Calculations on PS3F (#7) (ε_biax = +3.6% in the (100) plane, all other strains zero) with HSE06+D3 yield a calculated smallest direct gap of 3.512 eV and a hole mass (harmonic mean over directions) of 1.498 m_e. Calculations on CuAl2-type iron digermanide with SCAN+rVV10 yield a magnetic moment of 0.48 μB/atom. Calculations on KBaHgBi (#216) with WC yield a volume of 35.6 Å³/atom. With r2SCAN, we obtain for CoRhAl (#156) (remark: doubtful) an elastic constant C44 of 84.82 GPa, a Poisson's ratio (Hill average) of 0.260, a longitudinal speed of sound in a polycrystal of 5.961 km/s, a transverse speed of sound in a polycrystal of 3.396 km/s and an elastic Debye temperature of 474.6 K. Calculations on C4H12Si (#62) (4 GPa) with r²SCAN+D4 yield a hole mass (harmonic mean over directions) of 1.457 m_e. Calculations on L10 iron palladium (spin spiral, turn angle 120°) with LDA yield a magnetic moment of 0.00 μB/atom. In experiments on Fe0.5Pd0.5 (alloy, Fm-3m), the saturation moment per atom is 1.604 μB. With r2SCAN, we obtain for Zr5Al3 (#140) (ε = -2.25% along [001], all other strain components zero) a mean distance to the nearest neighbour of 2.821 Å, a shortest distance from Al to its first shell of neighbours of 2.634 Å and a longest distance from Al to its first shell of neighbours of 3.085 Å. Calculations on VRh (#51) (cell parameters taken from NbRh) with TPSS yield a magnetic moment of 0.62 μB/atom. Calculations on MnBeSe2 (P-4m2) (spins 120° spiral) with PBEsol+U yield a largest spin moment on one atom of 4.527 μB and an energy relative to the parallel start of -46.88 meV per Mn atom. With HSE06, we obtain for ordered Sr0.75Ca0.25O (#221) a formation energy of -2.82 eV/atom. With HSE06, we obtain for PdRu5Ge3 (Amm2) a calculated band gap of 0.00 eV. Calculations on Sn3Mo2SSe9 (#156) with r²SCAN+rVV10 yield a formation energy of -0.39 eV/atom. With PET-OMat-S (machine-learned potential), we obtain for ordered Mg0.5Cd0.25Zn0.25S (#8) (ordered, space group Cm) a shear modulus (Hill average) of 21.55 GPa, a Young's modulus (Hill average) of 57.40 GPa, a highest zone-centre vibration of the computed cell of 383.3 cm⁻¹, an energy relative to the R3m order of -9.228 meV/atom, a Poisson's ratio (Hill average) of 0.332 and a longitudinal speed of sound in a polycrystal of 5.178 km/s. With HSE06, we obtain for Sn3Ge2C7 (#156) (remark: doubtful: it includes the strain energy of another functional's geometry) a formation energy of 1.05 eV/atom. Calculations on Zr3NbN (#221) with PET-OMat-S (machine-learned potential) yield a shear modulus (Hill average) of 62.26 GPa, a Young's modulus (Hill average) of 164.5 GPa, an elastic constant C11 of 218.7 GPa, an elastic constant C12 of 120.1 GPa, an elastic constant C44 of 72.77 GPa and a Poisson's ratio (Hill average) of 0.321. With TASK, we obtain for Y2CoNi4Si3 (#115) (2 GPa) a density of states within about 0.2 eV of the Fermi level of 0.557 states/eV per atom, a spin polarisation near the Fermi level of -19.83 % and a largest spin moment on one atom of 2.000 μB. With r²SCAN+rVV10, we obtain for TiSCl (#12) a volume of 20.2 Å³/atom. With r2SCAN, we obtain for Ba3SrCo2O9 (#164) a density of 5.843 g/cm³, a mean distance to the nearest neighbour of 2.053 Å, a lattice constant a of 5.593 Å, a lattice constant c of 7.987 Å and a mean distance from the Co site to its 6 nearest neighbours of 1.888 Å. With PET-OMat-S (machine-learned potential), we obtain for Zr2RhCu3Al2 (P3m1) a shear modulus (Hill average) of 54.46 GPa, a Young's modulus (Hill average) of 143.6 GPa, an elastic constant C11 of 206.8 GPa, an elastic constant C12 of 99.23 GPa, an elastic constant C13 of 89.08 GPa and an elastic constant C33 of 219.5 GPa. With PBEsol, we obtain for ordered Ta0.5Nb0.5Ti2Mo (#115) a calculated band gap of 0.00 eV. Calculations on CoZr4N5 (I4/m) (no spin) with PBEsol yield a volume of 11.3 Å³/atom. With HSE06, we obtain for Rb2KAu3Bi2 (#166) a calculated smallest direct gap of 1.670 eV. Calculations on Ca2MgGeN (P4/mmm) with r2SCAN (remark: doubtful) yield an elastic constant C33 of 138.7 GPa. Calculations on ScBi3Sb2Se9 (P3m1) with r²SCAN+D3(BJ) yield a formation energy of -0.62 eV/atom. Calculations on Eu2H3Cl (#164) ((0001) plane strained biaxially by +0.8%) with LDA yield a calculated band gap of 0.00 eV. Calculations on BaVCl6 (#148) (spin spiral, turn angle 120°) with HSE06 yield a largest spin moment on one atom of 1.028 μB. Calculations on BaAlBr6 (Fm-3m) (at 6 GPa) with HSE06 yield a density of states within about 0.2 eV of the Fermi level of 0.905 states/eV per atom. Calculations on Sc5IrIn4 (#123) with SCAN+rVV10 yield a density of states within about 0.2 eV of the Fermi level of 0.777 states/eV per atom. Calculations on Mg4Zr4CuPd7 (Cm) with r2SCAN yield a volume of 17.7 Å³/atom. Calculations on Sr2RhCdN (#123) with WC yield a density of states within about 0.2 eV of the Fermi level of 0.386 states/eV per atom, a shear modulus (Hill average) of 38.16 GPa, a Young's modulus (Hill average) of 98.04 GPa, an elastic constant C11 of 128.4 GPa, an elastic constant C12 of 15.84 GPa and an elastic constant C13 of 44.21 GPa. With WC, we obtain for AlYMg2 (#225) a formation energy of -0.07 eV/atom. Calculations on CdPtPd2 (P4/mmm) with HSE06 (remark: without LO-TO splitting) yield a highest zone-center phonon of 200 cm-1.